Computed values

Formula	Space group	Method	Remark	Result	experimental value
TiBr2	P-3m1, no. 164	BEEF-vdW	-	computed E_g 0.37 eV	-
bismuthinite (Bi2S3)	Pnma	vdW-DF-cx	-	cell volume per atom 24.3 Å^3/atom	volume 25.35 Å³/atom (diffraction)
hexagonal WC	P-6m2	LAK	-	elastic modulus C33 1003 GPa; elastic modulus C44 311 GPa; elastic modulus C66 256 GPa	C33 972 GPa (single crystal, ultrasonic pulse-echo), C44 328 GPa (single crystal)
LiSrAl3N4	P-1, no. 2	revPBE	-	cell volume per atom 12.0 Å^3/atom	-
Sn2P2Se6	P21/c, no. 14	AM05	-	cell volume per atom 25.4 Å^3/atom	volume 25.23 Å³/atom (diffraction)
α-Dy2S3	-	r2SCANh	-	cell volume per atom 21.4 Å^3/atom	volume 21.38 Å³/atom (diffraction)
monoclinic CrS	-	HSEsol	-	cell parameter a 3.862 Å; lattice parameter b 5.835 Å; lattice constant c 6.069 Å; β 102.67 deg	-
SmPO4	P21/c	r2SCAN+D4	4f levels left out	computed E_g 6.46 eV	-